With MACE-MPA-0 (machine-learned potential), we obtain for Al₂AsB₂N₂P (P3m1) (1:1 superlattice) an atomic volume of 12.2 Å³ per atom.
With PET-OMat-S (machine-learned potential), we obtain for cubic Laves phase Ni₂Y an atomic volume of 15.3 Å³ per atom. As measured, it has a volume of 15.43 Å³/atom (diffraction).
With HSEsol, we obtain for a free-standing 2D crystal of stannic oxide (SnO₂) (untwisted bilayer, O over a subsurface O site of the other layer) a theoretical band-gap energy of 3.79 eV.
Calculations on In2MnAlO6 (P-6m2) (1 + 1 superlattice) with PW91 yield a density of states N(E) averaged over approximately E_F ± 0.4 eV of 0.085 states/eV per atom, a spin polarization near the Fermi level of 18.16 % and a largest atomic spin magnetic moment of 3.704 μ_B.